Calculated properties

The (100) face of orthorhombic copper germanium selenide (slab thickness = 8.1 Å) was studied in PBE, where its WF equals 5.04 eV.
As measured, TaS2 (P63/mmc) has a work function of 5.6 eV. Within PBE, a sheet of 6R-TaS2 [R3m] (4 layers) (remark: doubtful) is found to have a WF of 5.91 eV.
The (110) face of L21 MnCo<sub>2</sub>Si (slab thickness = 7.8 Å) was studied in LDA, where its WF equals 5.11 eV.
Within HSE06, a film with its surfaces parallel to the (110) planes of boron antimonide (approximately 8 Å thick, with N on the outermost Sb sites) (remark: doubtful: the step to a band edge, which was taken from another method's bands, may not hold here) is found to have a WF of 5.52 eV.
The (101) face of NiCoSi<sub>4</sub> [P4/mmm, #123] (slab thickness = 6.2 Å) was studied in LDA, where its WF equals 5.15 eV.
The point defect V<sub>Bi</sub><sup>×</sup> in a sheet of BiSbTe<sub>3</sub> (20-atom host supercell) was studied in PBEsol (remark: doubtful: the cell, or its vacuum, may be too small for this result), where its WF equals 4.61 eV.
Within r2SCAN, the (110) surface of B2 RuTi [Pm-3m] (4.3 Å film) (remark: doubtful) is found to have a WF of 4.43 eV.
The (10-11) face of GeSb<sub>2</sub>Se<sub>2</sub>Te<sub>2</sub> [R-3m, #166] (slab thickness = 7.1 Å) was studied in r²SCAN+rVV10, where its WF equals 4.64 eV.
Measurements on NbSe2 (P63/mmc) find a work function of 5.9 eV. Within SCAN, a sheet of NbSe2 [P63/mmc] (3 layers) is found to have a WF of 5.70 eV.
When Sn4Pt (orthorhombic Sn4Pt, Ccce) is measured, the work function is 4.7 eV (film, (010) face, photoemission secondary electron cut-off). The (001) face of Sn<sub>4</sub>Pt [Ccce, #68] (slab thickness = 9.6 Å) was studied in r2SCAN, where its WF equals 4.39 eV.
Within AM05, the (110) surface of TaTiC2 [P4/mmm] (8.8 Å film) is found to have a WF of 3.62 eV.
Within PBEsol, the (10-10) surface of AlVC2 [P63mc] (11.4 Å film) (remark: doubtful) is found to have a WF of 5.19 eV.
The (11-20) face of NbHfCN [R3m, #160] (slab thickness = 4.7 Å) was studied in rev-vdW-DF2, where its WF equals 4.04 eV.
Within r2SCAN, a sheet of NbWTe2S2 is found to have a WF of 5.04 eV.
The (001) surface of rock-salt InN [Fm-3m] (14.1 Å film) was studied in PW91, where its WF equals 4.35 eV.
Within optB88-vdW, the point defect V<sub>S</sub><sup>×</sup> (next to 1 Ta and 2 W) in a sheet of MoWTaS<sub>6</sub> (27-atom host supercell) (remark: doubtful) is found to have a WF of 5.84 eV.
The (110) face of PtLi<sub>2</sub>Sb [F-43m, #216] (slab thickness = 9.0 Å) was studied in PBE, where its WF equals 4.00 eV.
Within PBEsol, the (100) face of Al<sub>2</sub>NiCo [Pmma, #51] (slab thickness = 4.0 Å) is found to have a WF of 4.77 eV.
In the lab, the (001) surface of Fe (Im-3m) shows a work function of 4.4 eV ((001) face, approximate value). Within PBE, the (001) face of alpha-iron (slab thickness = 5.7 Å) is found to have a WF of 3.96 eV.
Within RPBE, the (001) face of Cu<sub>2</sub>Co [I4/mmm, #139] (slab thickness = 16.9 Å) is found to have a WF of 4.37 eV.
Within PBEsol, the (100) face of PtIrGeSi [Pmn2<sub>1</sub>, #31] (slab thickness = 3.6 Å) is found to have a WF of 4.74 eV.
Within PBE, the (100) face of Al<sub>2</sub>CuCo [Pmn2<sub>1</sub>, #31] (slab thickness = 8.2 Å) is found to have a WF of 4.57 eV.
The (001) face of B20 rhodium germanide [P2<sub>1</sub>3, #198] (slab thickness = 9.7 Å) was studied in PBEsol, where its WF equals 4.57 eV.
The (100) face of NbTiO<sub>4</sub> [I-4m2, #119] (slab thickness = 7.8 Å) was studied in LDA, where its WF equals 4.14 eV.
Within optB88-vdW, a freestanding sheet of TiSSe (remark: doubtful) is found to have a WF of 5.52 eV.
The (010) face of W<sub>3</sub>TaSi<sub>8</sub> [Cmmm, #65] (slab thickness = 11.8 Å) was studied in LDA, where its WF equals 4.52 eV.
Within PBE, a freestanding sheet of lanthanum tritelluride is found to have a WF of 5.07 eV.
Within LDA, a film with its surfaces parallel to the (10-10) planes of niobium nitride (roughly 8 angstroms thick) is found to have a WF of 3.92 eV.
The (100) face of MoNb<sub>3</sub>CN<sub>2</sub> [I4mm, #107] (slab thickness = 10.9 Å) was studied in r2SCAN, where its WF equals 3.45 eV.
The (110) face of fluorite-type In<sub>2</sub>Au (slab thickness = 11.5 Å) was studied in PBE, where its WF equals 4.12 eV.
Within PBEsol, the (010) face of ordered Hf<sub>0.5</sub>Ti<sub>0.5</sub>C [Pmmn, #59] (slab thickness = 9.1 Å) is found to have a WF of 4.11 eV.
Experimentally, NiSi (Pnma) has a work function of 4.84 eV (approximate value). The (001) face of MnP-type nickel monosilicide [Pnma, #62] (slab thickness = 11.0 Å) was studied in PBE, where its WF equals 4.51 eV.